According to HISS, KLi2F3 (Immm) (+1.6% biaxial strain in the (010) plane) has a lowest ω$_{opt}$(Γ) (< 0 if imaginary) of 121.1 1/cm.
At the AM05 level, hexagonal Ta$_{2}$Nb$_{2}$MoP$_{5}$ (#187) shows a cell volume per atom of 15.1 Å^3/atom.
At the WC level, orthorhombic Sr$_{2}$ZnO$_{3}$ (#71) shows a calculated bandgap energy of 1.19 eV.
At the GGA-PBEsol level, cubic ScZrRu$_{2}$ (#225) shows a cell volume per atom of 16.3 Å^3/atom.
At the DD-RSH-CAM+SOC level, In2Al2PSb2As (C2) (on the lattice of Ga2Al2PSb2As) shows a calculated bandgap energy of 1.50 eV.
According to BLYP, Y2O3 (R-3c) (remark: doubtful: it includes the strain energy of another functional's geometry) has a formation energy of -3.76 eV/atom. In experiments on Y2O3 (Ia-3), the formation enthalpy is -1905.3 kJ/mol, or -3.9494 eV/atom (298 K).
According to r²SCAN+SOC, monoclinic Ti$_{4}$C$_{3}$ (#12) has a DOS within ~0.2 eV of E$_{F}$ of 0.387 states/eV per atom.
According to N12, tetragonal IrPd (#123) has an elastic Debye temperature θ$_{D}$ of 359.3 K.
According to PET-OMat-S (machine-learned potential), monoclinic Na$_{2}$CdSTe (#8) has a cell volume per atom of 27.1 Å^3/atom.
According to BEEF-vdW, FrKI2 (R-3m) has a cell volume per atom of 56.1 Å^3/atom.
According to HSEsol, LiGaSeS (I212121) (-1.5% biaxial strain in the (001) plane) (remark: without LO-TO splitting) has a maximum zone-center phonon frequency (no LO-TO splitting) of 392 1/cm.
At the GGA-PBEsol level, cubic magnesium iron hexahydride (#225) shows an average electron effective mass of 0.86 m₀.
According to MACE-MPA-0 (machine-learned potential), rock-salt scandium monoselenide (#225) (-1% biaxial strain in the (001) plane) has a cell volume per atom of 20.0 Å^3/atom. In experiments on unstrained ScSe (Fm-3m), the volume is 20.09 Å³/atom (diffraction).
According to GGA-PBEsol, rhombohedral LiYSe$_{2}$ (#166) has a formation energy of -1.73 eV/atom.
At the GGA-PBEsol level, BaMg2AgAl (I4mm) shows an elastic tensor component C$_{33}$ of 41.55 GPa, an elastic tensor component C$_{44}$ of 15.01 GPa, a ħω_p (directional average) of 3.891 eV, an unscreened plasma energy in the basal plane of 3.554 eV, an intraband plasma energy for polarisation parallel to the c axis of 4.490 eV and an orientationally averaged ρλ figure of merit of 16.88 10⁻¹⁶ Ω m².
According to GGA-PBEsol, Ru3CdSiGe (I4/mmm, no. 139) (with the lattice vectors of Ru3ZnSiGe) has a lowest ω$_{opt}$(Γ) (< 0 if imaginary) of 49.68 1/cm.
At the SCAN+rVV10 level, tetragonal Au$_{2}$CuPS$_{4}$ (#82) shows a formation energy of -0.14 eV/atom.
At the GGA-PBEsol level, tetragonal CsLiHgS$_{2}$ (#119) shows a calculated lowest direct bandgap of 1.289 eV.
At the GGA-PBEsol level, monoclinic Ba$_{2}$Ca$_{2}$SiGeO$_{8}$ (#6) shows a formation energy of -2.81 eV/atom.
According to r2SCAN meta-GGA, tetragonal Mg$_{2}$CdZnO$_{4}$ (#115) (+2% biaxial strain in the (001) plane) has a lattice strain perpendicular to the (001) planes of -3.276 %.
At the RS-DDH level, monoclinic Ca$_{5}$SeS$_{3}$Te (#8) shows a calculated lowest direct bandgap of 3.764 eV.
At the r2SCAN meta-GGA level, TiO2-II (Pbcn) (remark: without LO-TO splitting) shows a maximum zone-center phonon frequency (no LO-TO splitting) of 822 1/cm. In experiments on TiO2 (rutile, P42/mnm), the highest zone-centre phonon is 826 cm⁻¹ (single crystal, B2g mode).
According to DFT-LDA, orthorhombic RuIr$_{2}$ (#63) (on the lattice of RuCu2) has a DOS within ~0.4 eV of E$_{F}$ of 0.859 states/eV per atom.
At the r2SCAN meta-GGA level, orthorhombic NbV$_{3}$Ni$_{2}$ (#42) (on the lattice of Ta3NbNi2) shows an average nearest-neighbor distance ⟨d$_{NN}$⟩ of 2.558 Å and an average distance from the V site to its 15 nearest neighbors of 2.983 Å.
According to r2SCAN meta-GGA, orthorhombic CaAg$_{2}$SiSe$_{4}$ (#23) has an average electron effective mass of 0.22 m₀.
At the PET-MAD-S 1.6 (machine-learned potential) level, orthorhombic La$_{2}$AlTe (#63) (on the lattice of La2InTe) shows a lowest ω$_{opt}$(Γ) (< 0 if imaginary) of 35.75 1/cm.
According to rSCAN, cubic VIrSn (#216) has a calculated bandgap energy of 0.55 eV.
At the r²SCAN+D3(BJ)-ATM level, hexagonal zirconium dialuminide (#191) shows a cell volume per atom of 17.8 Å^3/atom.
According to HSE06 hybrid DFT, tetragonal Y$_{3}$Pt$_{2}$Zn (#123) has a DOS within ~0.2 eV of E$_{F}$ of 0.497 states/eV per atom.
According to r2SCAN meta-GGA, triclinic Zr$_{5}$Sn$_{3}$O$_{16}$ (#1) has a highest Γ-point phonon frequency of the simulation cell of 767.4 1/cm and an energy of mixing ΔE$_{mix}$ (reference states: ZrO$_{2}$ and SnO$_{2}$, both in space group Pbca) of 13.24 meV per atom.
According to HSE06 hybrid DFT, monoclinic PbZn$_{3}$SSe$_{3}$ (#8) has a D$_{calc}$ of 5.559 g cm⁻³, an average nearest-neighbor distance ⟨d$_{NN}$⟩ of 2.467 Å, a unit-cell edge length a of 14.38 Å, a b of 4.035 Å, a c lattice constant of 7.241 Å and an angle between the a and c axes of the conventional cell of 107.0 deg.
At the r2SCAN meta-GGA level, monoclinic Tl$_{2}$AsPF$_{8}$ (#5) shows a formation energy of -2.21 eV/atom.